Calculated properties

MgRh2In [P4/mmm, #123] by DFT (PBEsol) → ΔEf -0.50 eV per atom
Y4HfZrN6 [C2/m, #12], (001) biaxial strain, ε = -2.4% by r2SCAN meta-GGA → cell parameter a 5.689 Å, cell length b 9.900 Å, unit cell dimension c 5.880 Å, mass density 7.530 g/cc, mean nearest-neighbour distance 2.304 Å, smallest first-neighbour distance of nitrogen 2.257 Å
Ti2V2N3 [C2/m] by SOGGA → DOS within ~0.2 eV of EF 0.505 states/eV per atom
Pt3Si2 [P-3m1] by MS-PBEl → ΔEf -0.51 eV per atom
CaAg4P2 [Cmmm, #65], at p = 5 GPa by HSE06 hybrid DFT → frequency of the lowest Γ-point optical mode (negative values denote imaginary frequencies) 77.39 cm^-1
Au2In2B [Immm, #71] by r2SCAN meta-GGA → ΔEf 0.31 eV per atom
PdAg [Fddd] by PBEsol+DMFT → largest persistent d-electron local moment in the paramagnet 0.014 μ_B, highest instantaneous on-site magnetic moment of the d electrons 0.576 μ_B, quasiparticle mass renormalization 1.030
ZrGeO4 [Cmmm] by DFT (PBEsol) → hole effective mass (harmonic mean over directions) 1.695 m₀, VRH shear modulus G 107.3 GPa, VRH Young's modulus 276.6 GPa, VRH Poisson's ratio 0.288, polycrystalline longitudinal sound velocity 7.981 km s⁻¹
BeZn3S4 [R3m, #160] by HSE06+BSE → BSE refractive index at 589 nm 2.544
Sc3Ni2Zn [P4/mmm, #123], (100) biaxial strain, ε = -1.2% by HSE06 hybrid DFT → frequency of the lowest Γ-point optical mode (negative values denote imaginary frequencies) 88.06 cm^-1
ScInAlN3 [P3m1, #156], -2.25% strain along the [1-100] axis, no transverse cell relaxation by r2SCAN meta-GGA → mean nearest-neighbour distance 2.141 Å, smallest first-neighbour distance of aluminum 2.065 Å, distance from Al to its farthest first-shell neighbor 2.129 Å
B20 RuGe [P213], -0.5% uniaxial strain along [110] by B3PW91 (remark: doubtful) → computed direct band gap 1.094 eV [experiment: unstrained RuGe (B20 cubic, P213): band gap 0.15 eV (ceramic, electrical resistivity)]
NaAgSe [F-43m] by PET-OMAD-S+D3(BJ) (machine-learned potential) (remark: without LO-TO splitting) → maximum zone-center phonon frequency (no LO-TO splitting) 222 cm^-1
InGa5AlAs7 [R3m] by r2SCAN meta-GGA → frequency of the lowest Γ-point optical mode (negative values denote imaginary frequencies) 33.71 cm^-1, lattice thermal conductivity (κxx + κyy + κzz)/3 at 300 K 22.04 W m⁻¹ K⁻¹, κL (⊥ c, 300 K) 25.69 W m⁻¹ K⁻¹, c-axis lattice thermal conductivity at 300 K 14.75 W m⁻¹ K⁻¹, mean κ_lat of the monoisotopic crystal at T = 300 K 22.36 W m⁻¹ K⁻¹
CdHgZn2Se4 [P3m1] by DFT (PBEsol) → ΔEf -0.50 eV per atom
TaZrC [P3m1] by DFT (PBEsol) → ΔEf -0.60 eV per atom